First-principles data

Fe6ZrGe4 (space group R-3m), (0001) slab, 13.1 Å film by r²SCAN+rVV10 (remark: not the ground state) -> net spin moment 1.51 μ_B/atom
Tl2MnSnTe4 (space group I-42m) by HSE06 (remark: not the ground state) -> net spin moment 0.62 μ_B/atom
FePdNi4 (space group C2/m), (100) surface, 11.3 Å film by HSEsol -> net spin moment 1.17 μ_B/atom
Mg2CuAs2O8 (space group P-1), (001) slab, 6.2 Å film by HSE06 -> net spin moment 0.08 μ_B/atom
K3CrH6 (space group Fm-3m), (110) slab, 11.9 Å film by r²SCAN+rVV10 -> net spin moment 0.30 μ_B/atom
Ti3Cu4Al2 (space group P-3m1), (11-20) surface, 8.5 Å film by PBEsol -> net spin moment 0.17 μ_B/atom
triclinic CuWO4 (space group P-1), (110) surface, 3.4 Å film by LDA (remark: not the ground state) -> net spin moment 0.00 μ_B/atom
ErPdAsP (space group P4/nmm) by EV93 -> net spin moment 0.60 μ_B/atom
Fe2P2O7 (space group C2/m) by r²SCAN+rVV10 -> net spin moment 0.73 μ_B/atom
Mo4ReS9Te (space group Cm), ultrathin sheet, 1 layer by r2SCAN -> net spin moment 0.03 μ_B/atom
CoPt3Ni2 (space group Cmmm) by r2SCAN -> net spin moment 0.83 μ_B/atom
HfCrAl4 (space group Pmma), (001) slab, 6.6 Å film by PBEsol -> net spin moment 0.40 μ_B/atom
NdY3S6 (space group P21/m), (001) slab, 10.6 Å film by HSE06 -> net spin moment 0.30 μ_B/atom
Fe7Pt6 (space group R-3m), (10-11) slab, 12.2 Å film by r2SCAN -> net spin moment 1.76 μ_B/atom
MnCo4 (space group I4/m), (100) slab, 8.2 Å film by r2SCAN -> net spin moment 2.27 μ_B/atom
KSmF4 (space group Pnma), (001) slab, 15.3 Å film by HSE06 -> net spin moment 0.83 μ_B/atom
Mn2IrAl (space group F-43m), (110) surface, 4.1 Å film by r2SCAN -> net spin moment 2.19 μ_B/atom
Pt4Ni5, (100)-oriented film, about 8 Å thick ({110} on the underlying cubic axes) by HSEsol (remark: doubtful: the cells may be in different spin or electronic states, so their differences needn't come from the stated change) -> net spin moment 0.75 μ_B/atom
Ba3IrO6, (010)-oriented film, about 12 Å thick (on the ordered crystal's own axes), with S for the outermost O by PBEsol -> net spin moment 0.20 μ_B/atom
Cs2IrFCl5 (space group I4mm), (100) surface, 7.1 Å film by r²SCAN+D3(BJ) -> net spin moment 0.11 μ_B/atom
CoPt3 (space group I4/mmm) by r²SCAN-L -> net spin moment 0.70 μ_B/atom; vs measured: Co0.25Pt0.75 (Pm-3m): saturation moment per atom 0.7 μB
CaMn4Ge6 (space group I-42m) by HSE06 -> net spin moment 0.95 μ_B/atom
ZrTi2V2N5 (space group I4/mmm), (110) slab, 6.4 Å film by r2SCAN -> net spin moment 0.33 μ_B/atom
Sr2UCu2S5 (space group C2/m), (010) slab, 5.9 Å film by HSE06 -> net spin moment 0.20 μ_B/atom